PBE+D3(BJ) gives trigonal TiHf2S3Se3 (P3m1, No. 156) (under biaxial strain of +2.4% in the (0001) plane, other dimensions fixed) a computed smallest direct gap of 0.233 eV.
HSE06@PBE predicts that SrPb2TeO6 (Fm-3m) has a computed smallest direct gap of 3.540 eV.
GW (G0W0@PBE) gives cubic GeTiO3 a computed smallest direct gap of 3.375 eV.
HSE06 gives orthorhombic In2Sc3N5 (Immm, No. 71) a computed smallest direct gap of 2.303 eV.
r2SCAN+D3(BJ) gives romarchite (tin monoxide) (+2.4% [001] uniaxial strain) a computed smallest direct gap of 2.291 eV. In experiments on unstrained SnO (P4/nmm), the smallest direct gap is 2.27 eV.
B3LYP predicts that trigonal LaYO3 (lanthanum yttrium oxide) (P3m1, No. 156) (-1.2% biaxial strain parallel to (11-20)) has a computed smallest direct gap of 6.343 eV.
PBE predicts that tetragonal PbSiC2 (I-42d, No. 122) has a computed smallest direct gap of 1.480 eV.
LDA gives tetragonal Ga2YLaO6 (P4/mmm, No. 123) (at a pressure of 12 GPa) a computed smallest direct gap of 3.079 eV.
PBE+rVV10L predicts that ZnAl2S4 (Fd-3m) (+1.6% uniaxial strain along [110]) has a computed smallest direct gap of 2.252 eV.
PBE0@PBE predicts that orthorhombic Zr2SnBaO6 (Pmm2, No. 25) (under biaxial strain of +1% in the (001) plane, other dimensions fixed) has a computed smallest direct gap of 4.819 eV.
GFN1-xTB (tight binding) predicts that LiAg3Cl2Br2 (P4mm) (-1% uniaxial strain along [100]) has a computed smallest direct gap of 2.682 eV.
r2SCAN predicts that monoclinic HfSe2 (hafnium diselenide) (P21/c, No. 14) (under biaxial strain of +2% in the (100) plane, other dimensions fixed) has a computed smallest direct gap of 1.244 eV. Measurements on unstrained HfSe2 (1T, P-3m1) find a smallest direct gap of 2.02 eV (reflectivity).
HSE06 gives cubic CuCl (copper(I) chloride) (Fm-3m, No. 225) a computed smallest direct gap of 3.415 eV. In experiments on CuCl (F-43m), the band gap is 3.4 eV.
HSE06@PBE gives a 2D sheet of Mo3WSSe7 (in-plane strain: -1%, biaxial) a computed smallest direct gap of 2.067 eV.
GW (G0W0@PBEsol) gives cubic BiTaK2O6 (Fm-3m, No. 225) a computed smallest direct gap of 1.909 eV.
HSE06 gives a sheet of Sn4S5Se3 a computed smallest direct gap of 1.772 eV.
RPBE gives orthorhombic Al3P2As (C222, No. 21) (under biaxial strain of +2.4% in the (001) plane, other dimensions fixed) a computed smallest direct gap of 1.532 eV.
HSE06 predicts that hexagonal SiGe (P-6m2, No. 187) (+1% [11-20] uniaxial strain) has a computed smallest direct gap of 1.011 eV.
r2SCAN predicts that KF (Fm-3m) (+0.5% uniaxial strain along [111]) has a computed smallest direct gap of 6.899 eV. As measured, unstrained KF (rocksalt, Fm-3m) has a band gap of 10.7 eV.
rev-vdW-DF2 gives chalcopyrite InGaP2 (I-42d) (-1.5% biaxial strain in the (001) plane) a computed smallest direct gap of 1.096 eV. Measurements on unstrained Ga0.5In0.5P (alloy, F-43m) find a band gap of 1.85 eV (direct).
PBE+D3 gives hexagonal CsMgBr3 (cesium magnesium bromide) (P63/mmc, No. 194) (constrained to the CsCdBr3 lattice) a computed smallest direct gap of 3.990 eV.
PBE+D4 predicts that rhombohedral ZnCdS2 (R3m, No. 160) has a computed smallest direct gap of 1.381 eV.
HSE06 predicts that a 2D sheet of Sn3S2Se4 (in-plane strain: +1.6%, biaxial) has a computed smallest direct gap of 1.630 eV.
HSE06@PBE predicts that cubic Na3InF6 (sodium hexafluoroindate) (Fm-3m, No. 225) (at a pressure of 10 GPa) has a computed smallest direct gap of 7.312 eV.
HSE06 predicts that hexagonal LaAlO3 (LAO) (P63/mmc, No. 194) has a computed smallest direct gap of 5.071 eV. Experiment gives LaAlO3 (R-3c) a band gap of 5.6 eV (single crystal, optical measurement).
HSEsol predicts that Na2TaVO6 (Fm-3m) (at 12 GPa) has a computed smallest direct gap of 1.873 eV.
PBE+SOC gives SiGe2 (P3m1) a computed smallest direct gap of 0.460 eV.
MS2 gives hexagonal MoW3S8 (P-6m2, No. 187) a computed smallest direct gap of 1.464 eV. Experiment gives Mo0.25W0.75S2 (alloy, P63/mmc) a band gap of 2.27 eV (1 layer, 300 K, scanning tunnelling spectroscopy).
MS2 predicts that rutile germania (+2% biaxial strain parallel to (100)) has a computed smallest direct gap of 1.181 eV. When unstrained GeO2 (rutile, P42/mnm) is measured, the band gap is 4.68 eV.
HSE06 predicts that tetragonal AgNaSe (P4/nmm, No. 129) has a computed smallest direct gap of 1.006 eV.
LDA predicts that cubic SnHf3O8 (P-43m, No. 215) (at a pressure of 2.5 GPa) has a computed smallest direct gap of 4.128 eV.
LDA gives tetragonal Sn2Y2O5Se2 (I4/mmm, No. 139) (at a pressure of 4 GPa) a computed smallest direct gap of 0.162 eV.